r2SCAN meta-GGA predicts that ordered ZrW0.5Mo1.5N3 in P3m1, trigonal (+1% biaxial strain in the (11-20) plane) has a calculated E_gap of 0.0 eV.
HSE06 hybrid DFT predicts that ordered BaHf0.5Zr0.25Ti0.25O3 in I4mm, tetragonal (-1.5% uniaxial strain along [100]) has a calculated E_gap of 4.2 eV.
DFT (PBEsol) predicts that sodium silver indium sulfide (NaAgIn2S4) in C2/m, monoclinic (at 1 GPa) has a calculated E_gap of 0.9 eV.
GW (G0W0@PBE) gives Ge2Si in P3m1, trigonal (+1.5% biaxial strain in the (0001) plane) a calculated E_gap of 0.6 eV.
WC predicts that TiScO3 in R3c has a calculated E_gap of 0.0 eV.
DFT (PBE) predicts that cobalt nickel silicide (Co3NiSi4) in R3, rhombohedral (+3% biaxial strain in the (0001) plane) has a calculated E_gap of 0.0 eV.
HSE06 hybrid DFT gives ordered MgSn0.5Ge0.5O3 in R3, rhombohedral a calculated E_gap of 4.7 eV.
HSEsol+SOC gives NbP in I41md (-0.5% biaxial strain in the (001) plane) (remark: doubtful: the step to a band edge, which was taken from another method's bands, may not hold here) a calculated E_gap of 0.0 eV. When unstrained NbP (non-centrosymmetric tetragonal, I41md) is measured, the band gap is 0 eV (metallic, no gap).
HSE06@PBE predicts that ordered ZnSnP1.5As0.5 in C2, monoclinic (+2% biaxial strain in the (010) plane, other dimensions held) has a calculated E_gap of 1.1 eV.
r2SCAN+D3(BJ)-ATM gives strontium tin sulfide (SrSnS2) in P21/c, monoclinic a calculated E_gap of 1.5 eV.
DFT (PBE) predicts that a two-dimensional (2D) nanosheet of ordered W0.75Mo0.25S2 (+1% uniaxial strain in its plane, at right angles to a shortest lattice vector) has a calculated E_gap of 1.8 eV.
DFT (PBE) predicts that Pd6GeSi2 in P-6 (+2% uniaxial strain along [0001]) has a calculated E_gap of 0.0 eV.
HSE06@PBE predicts that Ga6P5As in P3m1, trigonal (+1% biaxial strain in the (0001) plane) has a calculated E_gap of 1.5 eV.
PBE+rVV10L gives ZrGeO4 in I41/a (+2.4% biaxial strain in the (110) plane) a calculated E_gap of 3.8 eV.
HSE06@PBE predicts that Li2ZnCdP2 in P-4m2 (+1% uniaxial strain along [100]) has a calculated E_gap of 1.7 eV.
HSE06 hybrid DFT gives SnGe3SSe3 in Pm (at 1 GPa) a calculated E_gap of 1.0 eV.